* GST in Cm, (010)-oriented surface, 6.0 Å film: DFT (LDA) calculated energy band gap 0.67 eV; vs experimental value: bulk Ge2Sb2Te5 (amorphous): optical gap = 0.7 eV (optical absorption)
* HfS3Sn in Pnma: hybrid DFT (HSE06) calculated energy band gap 1.48 eV
* Hf2S3Se3Zr in Cm: HSE06@PBE calculated energy band gap 1.27 eV
* ISi2Y3 in P-3m1, (11-20)-oriented surface, 8.3 Å film: DFT-PBEsol calculated energy band gap 0.00 eV
* ZrO2 in P42/nmc: HSE06@PBE calculated energy band gap 6.09 eV; vs experimental value: band gap = 5.8 eV (tetragonal)
* 4H-germanium in P63/mmc, (0001)-oriented surface, 20.0 Å film, hydrogen-capped: DFT (LDA) calculated energy band gap 0.27 eV
* AgInNaY in P4mm: DFT-PBE calculated energy band gap 0.00 eV
* Cs2Pt3S2Se2 in Fmm2: PBE0@PBE calculated energy band gap 3.12 eV
* Al4P3As in Amm2: B3LYP calculated energy band gap 2.73 eV
* Hf3O8Zr in I-42m: mBJ calculated energy band gap 5.62 eV
* delafossite silver indium oxide in R-3m, (11-20)-oriented surface, 6.6 Å film: vdW-DF-cx calculated energy band gap 0.60 eV; vs experimental value: bulk AgInO2 (α, delafossite, R-3m): band gap = 1.92 eV
* CsCuO in Cmcm, (100)-oriented surface, 5.9 Å film: DFT-PBEsol calculated energy band gap 0.73 eV
* zinc-blende tin carbide: DFT-PBE calculated energy band gap 0.64 eV
* SSeSn in P3m1: HSEsol calculated energy band gap 1.20 eV; vs experimental value: SSeSn (alloy, P-3m1): band gap = 1.59 eV (nanostructure, diffuse reflectance)
* InN2Y in P3m1: DFT-PBEsol calculated energy band gap 0.59 eV
* Pb3S2Se in I4/mmm: DFT-PBEsol calculated energy band gap 0.15 eV